Calculated properties

| formula | space group | case | theory | remark | result | experimental value |
|---|---|---|---|---|---|---|
| Ag2I3 | R-3c, No. 167 | - | PET-OMAD-S (machine-learned potential) | without LO-TO splitting | top optical phonon 132 cm-1 | - |
| MgZnBi4O12 | Pm, No. 6 | ε_biax = -1.6% in the (001) plane | DFT (PBEsol) | - | lattice constant a 5.259 Å; lattice constant b 7.728 Å; lattice constant c 5.783 Å; density 7.897 g/cm³; mean distance to the nearest neighbour 2.077 Å; shortest distance from Bi to its first shell of neighbours 2.076 Å | - |
| KNa2SbI6 | P4/m | - | PET-MAD-S 1.6 (machine-learned potential) | - | volume 45.2 Å³/atom | - |
| CuGa2GeN4 | P-6m2, No. 187 | cell parameters taken from CuGa2SiN4 | DFT (PBEsol) | - | density of states within about 0.2 eV of the Fermi level 0.140 states/eV per atom | - |
| rock-salt CdS | Fm-3m | - | DFT (r2SCAN) | - | volume 20.3 Å³/atom | CdS (F-43m): volume = 24.81 Å³/atom (diffraction) |
| ZnCd3O4 | P-43m | +0.75% uniaxial strain along [001] | PBEsol+D3 | - | energy relative to the unstrained cell 0.014 meV/atom; uniaxial stress, positive in tension 0.066 GPa | - |
| Pb7S4Se3 | R-3m, No. 166 | R-3m ordering, 29% unlike pairs | DFT (LDA) | - | volume 26.6 Å³/atom | - |
| WMoSe4 | P-6m2, No. 187 | - | HSE06@PBE | - | calculated band gap 1.20 eV | Mo0.5W0.5Se2 (monolayer, P63/mmc): optical gap = 1.65 eV (monolayer, 12 K, photoluminescence) |
| Ir2Au2Ga3Al3 | Pm, No. 6 | - | DFT (r2SCAN) | doubtful: it includes the strain energy of another functional's geometry | energy of formation -0.54 eV/atom | - |
| La5YO9 | P3m1, No. 156 | - | DFT (PBE) | - | volume 16.1 Å³/atom | - |
| PbSb2O6-type CaSb2O6 | P-31m | - | DFT (LDA) | - | calculated band gap 2.77 eV | band gap = 5.0 eV (powder, optical) |
| NaCl-type InTe | - | - | PET-MAD-S 1.6 (machine-learned potential) | - | bulk modulus 40 GPa | bulk modulus = 69.7 GPa (6-coordinate) |